With r²SCAN+U+rVV10, we obtain for Zn2CoMnO4 (Pm) a formation energy of -1.6 eV/atom.
Calculations on LaIr3PtBe4 (P4/nmm) with r2SCAN meta-GGA yield a V/N of 14 A^3/atom.
Calculations on NaClF4 (C2/m, #12) with r2SCAN meta-GGA yield a G-modulus of 12 GPa and a Young's modulus E of 32 GPa.
With HSE06 hybrid DFT, we obtain for Sr2LuTaO6 (R-3, #148) a calculated E_g of 5.4 eV.
With DFT (PBE), we obtain for CdAlIrS4 (Imma, #74) a calculated density of 5.58 g/cm³, an energy above the convex hull of competing phases of -21 meV per atom and a cohesive energy E_c of 4.13 eV/atom.
With r²SCAN+rVV10, we obtain for CdP8Te (P2, #3) a calculated E_g of 0.5 eV.
With DFT (PBE), we obtain for LuRu3B2 (P6/mmm, #191) a V/N of 13 A^3/atom. In the lab, it shows a volume of 12.88 Å³/atom (diffraction).
Calculations on ThCr2Si2-type BaRu2As2 with r2SCAN meta-GGA yield an excess of occupied over unoccupied states in the immediate vicinity of E_F of 14 % and a density of states on the low-DOS side of the Fermi energy of 0.29 per eV per atom.
Calculations on La2O2Cl (P4/nmm) with r²SCAN+rVV10 yield a V/N of 22 A^3/atom.
Calculations on CaTa2O6 (calcium metatantalate) (Cmc2_1, #36) with r2SCAN meta-GGA yield a formation energy of -3.3 eV/atom.
With DFT (PBE), we obtain for MgMnO3 (Pnma, #62) a calculated density of 4.54 g/cm³, an energy above the convex hull of competing phases of 60 meV per atom and a cohesive energy E_c of 5.03 eV/atom.
Calculations on Ga3Al2SbAs4 (C2, #5) with r2SCAN meta-GGA yield a V/N of 24 A^3/atom.